DFT results

Compound; Space group; Case; Functional; Volume [Å³/atom]; expt.
LiTiB; Cmcm, #63; -; r2SCAN+SOC; 13.4; -
BeZn4S4Se; Imm2; -; r2SCAN meta-GGA; 19.1; -
HgLi2SiSe4; I-42m, #121; -; PBEsol+U; 23.6; -
Zn2CuCa; R3m, #160; -; r2SCAN+SOC; 19.6; -
MgC2; P4_2/mnm, #136; -; r2SCAN+rVV10; 12.6; -
Ga2InNi3Fe3Nb3; Imm2, #44; -; DFT (PBEsol); 13.4; -
Ga2S3; Imm2; -0.5% biaxial strain in the (001) plane; DFT (PBEsol); 21.1; unstrained Ga2S3 (Cc): volume 21.34 Å³/atom (294 K, diffraction)
LaPdAs2; R-3m; -; TM; 20.8; -